Crystal; Symmetry; Case; Functional; Result; experiment
In4As3Sb; P3m1; (11-20) surface, 6.7 Å film; PET-OMat-S+D3(BJ) (machine-learned potential); surface energy σ 0.57 J/m²; -
Au; -; -; rev-vdW-DF2; atomic volume 17.5 Å^3/atom; volume = 16.96 Å³/atom (diffraction)
SnSiGe2S8; C2; -; PBE; atomic volume 25.7 Å^3/atom; -
low quartz (SiO2); -; (0001) facet, 9.1 Å slab; HSE06@PBE; E_vac − E_CBM 4.12 eV; SiO2 (amorphous): electron affinity = 0.9 eV (300 K, approximate)